- GaPd2Y3 (P4/mmm), Zr-on-Y substitution (8-fold site), 1 in 12: r²SCAN lattice parameter a 3.502 Å, cell parameter along the c axis 10.62 Å, average nearest-neighbor distance at the 8-coordinate dopant site 2.878 Å, relative change in mean atomic volume -0.947 %
- LaPPd (P63/mmc), Pt-on-Pd substitution, 1 in 8: optB88-vdW (remark: doubtful) DOS near EF (about ±0.4 eV) 0.383 states/eV per atom
- Ni6Au2Sn7Pb5 (Pm): r²SCAN DOS near EF (about ±0.4 eV) 0.408 states/eV per atom, enthalpy of mixing ΔH_mix from the R-3m end members Ni3AuSn6 and Ni3AuPb6 18.56 meV/atom
- CoFeSb4(110) surface (P2/m), 11.2 Å film: r²SCAN net magnetic moment μ 0.3 μB per atom
- MgRh6Si4 (P-6m2), Ge-on-Si substitution (9-fold site), 1 in 12: PET-OMAD-S (machine-learned potential) energy of substitution 1.0 eV
- TaNb2N3 (Imm2), C substituting for N (site 4 of 4), 1 in 12: PBEsol energy of substitution 1.9 eV
- O5S2Ti2Y2(101) surface (I4/mmm), 3.7 Å film: HSE06 ionization potential (IP) 6.5 eV
- Y2OS2 (P21/c): HSE06 volume 19 Å^3/atom; vs experimental value: volume = 19.20 Å³/atom (293 K, diffraction)
- GaNi4SbZr2 (P-3m1): MACE-MPA-0 (machine-learned potential) bulk elastic modulus 156 GPa
- AlGaSb2 (C222), As-on-Sb substitution, 1 in 16: LDA (remark: doubtful: the cells may differ in a second way, such as a distortion that only some of them made, so their differences needn't come from the stated change) DOS near EF (about ±0.4 eV) 0.370 states/eV per atom
- AgBO4Zn2(100) surface (I-42m), 9.5 Å film: LDA (remark: doubtful: it includes the strain energy of another functional's geometry) surface energy per unit area 1.8 J/m^2
- TaSi2C3 (Cmc21), (010) surface, 8.5 Å film: r²SCAN E_vac − EF 4.3 eV
- Ca2MnPd9 (P4/mmm), neutral Ca-site vacancy, 24-atom cell: r²SCAN DOS near EF (about ±0.4 eV) 0.786 states/eV per atom, degree of spin polarisation around EF -10.91 %, total spin magnetic moment of the cell 11.49 μB, maximum local spin moment 4.332 μB
- Ni2Si2Zr (I4/mmm), Sn-on-Ni substitution, 1 in 10: PBEsol DOS near EF (about ±0.4 eV) 0.451 states/eV per atom
- Co5CuNi (R3m): PET-OMat-S (machine-learned potential) formation energy from the elements 0.0 eV per atom
- Al5GaP3Sb3 (Pmm2), Ge-on-P substitution (site 2 of 2), 1 in 6: LDA (remark: doubtful: it includes the strain energy of another functional's geometry) energy of substitution 1.6 eV